Simulation summary

theta-Al2O3, uniaxial [100] strain of +1.2% | DFT-r2SCAN | volume 9 Å³ per atom; vs experimental value: unstrained Al2O3 (C2/m): volume = 9.37 Å³/atom (diffraction)
rhombohedral CdS (R3m), under an applied pressure of 6 GPa | DFT-HSE06 | volume 23 Å³ per atom; vs experimental value: CdS (F-43m) at ambient pressure: volume = 24.81 Å³/atom (diffraction)
orthorhombic Ca2CuO3 (Immm), under an applied pressure of 10 GPa | WC | volume 11 Å³ per atom; vs experimental value: Ca2CuO3 (Immm) at ambient pressure: volume = 12.56 Å³/atom (diffraction)
tetragonal AlCrMn (I4mm) | mBEEF | volume 12 Å³ per atom
trigonal S10Sn4Ti (P-3m1) | rev-vdW-DF2 | volume 22 Å³ per atom
Na2ZnSnSe4 (I-42m), at 2 GPa | MACE-MPA-0 (machine-learned potential) | volume 24 Å³ per atom
monoclinic C6H8N8O8 (C2/m), under an applied pressure of 1.5 GPa | rVV10 | volume 9 Å³ per atom; vs experimental value: C6H8N8O8 (C2/m) at ambient pressure: volume = 9.69 Å³/atom (294 K, diffraction)
orthorhombic ordered NbCoGe0.5Si0.5 (Pmc21) | DFT-r2SCAN | volume 14 Å³ per atom
tetragonal As2CaGe (I-42d), under an applied pressure of 0.5 GPa | DFT-r2SCAN | volume 25 Å³ per atom
triclinic S5Sb6Se (P1), under an applied pressure of 1 GPa | rev-vdW-DF2 | volume 26 Å³ per atom
V4CdO10 (Amm2) | DFT-r2SCAN | volume 15 Å³ per atom
rhombohedral IrLa6O12 (R-3) | DFT-PBEsol | volume 16 Å³ per atom
orthorhombic Ge6MoTi2 (C222), (001) in-plane biaxial strain of -1% | r²SCAN+SOC | volume 15 Å³ per atom
hexagonal Co3Mo2Si (P63/mmc) | PET-OMat-S (machine-learned potential) | volume 12 Å³ per atom
rhombohedral COSe (R3m) | rev-vdW-DF2 | volume 23 Å³ per atom
Ti6W5Co (Immm) | DFT-PBEsol | volume 15 Å³ per atom
MgZn2Te3 (Imm2) | DFT (LDA) | volume 28 Å³ per atom
tetragonal S (P42/mnm) | rVV10 | volume 24 Å³ per atom; vs experimental value: S (Fddd): volume = 26.15 Å³/atom (293 K, diffraction)
In3S4 (Fd-3m), -2% biaxial strain in the (001) plane | SevenNet-0 (machine-learned potential) | volume 25 Å³ per atom; vs experimental value: unstrained In3S4 (Fd-3m): volume = 22.02 Å³/atom (diffraction)
orthorhombic AuLaS3Sn (Cmcm) | DFT-r2SCAN | volume 26 Å³ per atom
cubic Ag3Hg (Pm-3m) | DFT (LDA) | volume 17 Å³ per atom
tetragonal Fe4Ti5W (P4/mmm), under an applied pressure of 4 GPa | DFT-r2SCAN | volume 13 Å³ per atom
C18H14O2S2 (P-1) | rVV10 | volume 10 Å³ per atom; vs experimental value: volume = 10.94 Å³/atom (293 K, diffraction)
orthorhombic Cl (Cmce), under an applied pressure of 3 GPa | DFT (LDA) | volume 20 Å³ per atom; vs experimental value: Cl (Cmce) at ambient pressure: volume = 28.35 Å³/atom (100 K, diffraction)